When BiFeO3 (Cc, #9) is calculated with r2SCAN+U, the compression modulus is 79 GPa. Measurements on BiFeO3 (R3c) find a bulk modulus of 100 GPa (powder, synchrotron XRD in a diamond anvil cell at room temperature).

When a (001) slab of PtSi2P2 (C2/c, #15) is calculated with r²SCAN, the specific surface energy is 0.88 J m⁻².

We ran r2SCAN+rVV10 on Li3CuO2F2 (C2/m, #12) and found that its magnetic moment is 0.00 μ_B/atom.

When Sr2HfTiO6 (I4/m) is calculated with the Bethe-Salpeter equation (on r2SCAN's bands), the lowest singlet exciton binding energy from the Bethe–Salpeter equation is 0.708 eV, the E(first bright exciton) − E(S_1) is 379 meV, the splitting between the lowest singlet and the first non-dark singlet is 368 meV, the first bright exciton's total oscillator strength is 1.16 per nm³, the oscillator strength f of the lowest-energy bright exciton, maximized over light polarization is 3.5 per nm³ and the singlet–triplet exchange splitting of the lowest exciton is 91.6 meV.